{"formula": "lanthanum gallium oxide La₃GaO", "sg": "Pm3̄m", "case": "on the lattice of La3AlO", "xc": "r2SCAN meta-GGA", "mean nearest-neighbour distance [angstrom]": 2.726, "average nearest-neighbor distance at the 12-coordinate Ga site [angstrom]": 3.560}
{"formula": "magnesium mercury oxide Mg₄HgO₅", "sg": "I4/m", "xc": "SevenNet-0 (machine-learned potential)", "remark": "without LO-TO splitting", "highest Γ-point phonon frequency [1/cm]": 571}
{"formula": "FePdPt2", "sg": "P4/mmm", "case": "-0.75% uniaxial strain along [110]", "xc": "r2SCAN meta-GGA", "frequency of the lowest Γ-point optical mode (negative values denote imaginary frequencies) [1/cm]": 102.0}
{"formula": "magnesium cadmium mercury telluride Mg₂Cd₂HgTe₅", "sg": "R3m", "xc": "HSEsol+SOC", "electron band mass [mₑ]": 0.09}
{"formula": "In3AlP3N", "sg": "Pmm2", "xc": "MACE-MPA-0 (machine-learned potential)", "V/N [Å3/atom]": 21.4}
{"formula": "Mo₂Si₃C₅", "sg": "R3m", "case": "+1% biaxial strain in the (0001) plane", "xc": "DFT (PBEsol)", "remark": "without LO-TO splitting", "highest Γ-point phonon frequency [1/cm]": 822}
{"formula": "barium zinc silicide BaZn₂Si₂", "sg": "I4/mmm", "xc": "DFT (PBEsol)", "E_form [eV atom⁻¹]": -0.36}
{"formula": "EuLaZnIn", "sg": "Imm2", "xc": "HSE06 hybrid DFT", "magnetization M [μB/atom]": 1.80}
{"formula": "HfCo3B", "sg": "Pm-3m", "xc": "HSE06 hybrid DFT", "remark": "without LO-TO splitting", "highest Γ-point phonon frequency [1/cm]": 679}
{"formula": "Al₄GaAs₄Sb", "sg": "Imm2", "xc": "r2SCAN meta-GGA", "hole effective mass (harmonic mean over directions) [mₑ]": 0.242}
{"formula": "Pd4AuGaP", "sg": "P4/mmm", "xc": "DFT (PBEsol)", "elastic tensor component C44 [GPa]": 43.58, "VRH Poisson's ratio": 0.371, "longitudinal acoustic velocity (polycrystalline average) [km/s]": 4.679, "speed of sound (shear waves, polycrystal) [km/s]": 2.120, "Θ_D (elastic) [K]": 289.1}
{"formula": "sodium lithium cadmium oxide NaLiCdO₂", "sg": "P3m1", "case": "-1.5% biaxial strain in the (11-20) plane", "xc": "r2SCAN meta-GGA", "frequency of the lowest Γ-point optical mode (negative values denote imaginary frequencies) [1/cm]": 121.7, "average ε_∞": 3.864, "orientationally averaged refractive index in the long-wavelength limit": 1.966}
{"formula": "BAlPSb", "sg": "R3m", "xc": "DFT (PBEsol)", "electron band mass [mₑ]": 0.31}
{"formula": "Nb3B4", "sg": "Immm", "case": "-2.4% biaxial strain in the (100) plane", "xc": "r2SCAN meta-GGA", "V/N [Å3/atom]": 10.1, "experimental value": "unstrained Nb3B4 (Immm): volume 10.97 Å³/atom (diffraction)"}
{"formula": "Ta2WMo", "sg": "Fm-3m", "xc": "DFT-LDA", "remark": "without LO-TO splitting", "highest Γ-point phonon frequency [1/cm]": 225}
{"formula": "t-hafnia", "xc": "HSE06 hybrid DFT", "calculated band-gap energy [eV]": 6.33, "experimental value": "HfO2 (monoclinic, P21/c): band gap 5.8 eV"}
{"formula": "magnesium fluoride (MgF₂)", "sg": "Pa3̄", "xc": "PET-OMAD-S (machine-learned potential)", "V/N [Å3/atom]": 10.1, "experimental value": "MgF2 (P42/mnm): volume 10.88 Å³/atom (diffraction)"}
{"formula": "Ga₂In₂S₃Se", "sg": "Cm", "xc": "r2SCAN meta-GGA", "remark": "doubtful: it includes the strain energy of another functional's geometry", "E_form [eV atom⁻¹]": -0.72}
{"formula": "Ge₇Si", "sg": "Cm", "xc": "GFN1-xTB (tight binding)", "frequency of the lowest Γ-point optical mode (negative values denote imaginary frequencies) [1/cm]": 53.22}
{"formula": "tantalum molybdenum vanadium sulfide Ta₂MoVS₈", "sg": "Pmm2", "xc": "PBEsol+DMFT", "calculated band-gap energy [eV]": 0.00}
{"formula": "Rh-Ga compound Rh₇Ga", "sg": "Fm3̄m", "case": "+1.6% uniaxial strain along [001]", "xc": "r²SCAN+rVV10+SOC", "density of states N(E) averaged over approximately E_F ± 0.2 eV [states/eV per atom]": 0.997, "strain energy [meV atom⁻¹]": 2.987, "axial stress under uniaxial loading (tensile positive) [GPa]": 4.254}
{"formula": "Hg-La-Cd compound Hg₄LaCd", "sg": "P4/mmm", "xc": "PET-OMAD-S (machine-learned potential)", "compression modulus [GPa]": 51}
{"formula": "zinc telluride (ZnTe)", "sg": "F4̄3m", "case": "+6.75% shear strain between [001] and [110]", "xc": "r2SCAN meta-GGA", "remark": "without LO-TO splitting", "highest Γ-point phonon frequency [1/cm]": 182, "experimental value": "unstrained ZnTe (zinc blende, F-43m): highest zone-centre phonon 177 cm⁻¹ (single crystal, 300 K, off-resonance Raman)"}
{"formula": "strontium nickel ruthenium germanide SrNiRuGe₂", "sg": "I4̄m2", "xc": "r2SCAN meta-GGA", "lattice constant a [angstrom]": 4.078, "lattice parameter c [angstrom]": 11.17, "theoretical density [g/cm^3]": 7.022, "mean nearest-neighbour distance [angstrom]": 2.572}
{"formula": "LaSc2Al3", "sg": "P4/mmm", "xc": "r2SCAN meta-GGA", "lattice constant a [angstrom]": 3.502, "lattice parameter c [angstrom]": 10.69, "theoretical density [g/cm^3]": 3.923, "mean nearest-neighbour distance [angstrom]": 2.991}
{"formula": "Zn₄As₂IBr", "sg": "I4̄", "case": "+1.6% biaxial strain in the (100) plane", "xc": "DFT (PBEsol)", "V/N [Å3/atom]": 25.8}
{"formula": "AlSr₂GeP", "sg": "P2₁/m", "xc": "DFT (PBEsol)", "Hill-averaged shear modulus G_H [GPa]": 24.34, "Young's modulus (Voigt–Reuss–Hill average) [GPa]": 62.14, "VRH Poisson's ratio": 0.276, "longitudinal acoustic velocity (polycrystalline average) [km/s]": 4.509, "speed of sound (shear waves, polycrystal) [km/s]": 2.507, "Θ_D (elastic) [K]": 279.8}
{"formula": "Mn-Ir-Co-Pb compound MnIrCoPb", "sg": "F4̄3m", "case": "at 12 GPa", "xc": "DFT (PBEsol)", "magnetization M [μB/atom]": 1.26}
{"formula": "Al₄AsSb₃", "sg": "R3m", "case": "on the lattice of Ga4AsSb3", "xc": "HSEsol+SOC", "calculated minimum vertical band gap [eV]": 0.858}
{"formula": "potassium silver aluminum fluoride KAgAlF₆", "sg": "C2", "xc": "r2SCAN meta-GGA", "theoretical density [g/cm^3]": 3.372, "mean nearest-neighbour distance [angstrom]": 1.936, "lattice constant a [angstrom]": 5.621, "cell length b [angstrom]": 9.238, "lattice parameter c [angstrom]": 5.464, "conventional unit-cell parameter β [degrees]": 91.69}
{"formula": "Sc2ZnAl", "sg": "P4/mmm", "case": "+3% biaxial strain in the (110) plane", "xc": "r²SCAN+D3(BJ)", "density of states N(E) averaged over approximately E_F ± 0.2 eV [states/eV per atom]": 0.596, "⟨v_F⟩ [10⁵ m/s]": 3.830, "strain energy [meV atom⁻¹]": 19.79, "average in-plane stress (σ_xx + σ_yy)/2 (tensile > 0) [GPa]": 5.309}
{"formula": "Mg-Ga compound MgGa₂", "sg": "P6/mmm", "xc": "DFT-LDA", "remark": "doubtful", "⟨v_F⟩ [10⁵ m/s]": 12.16}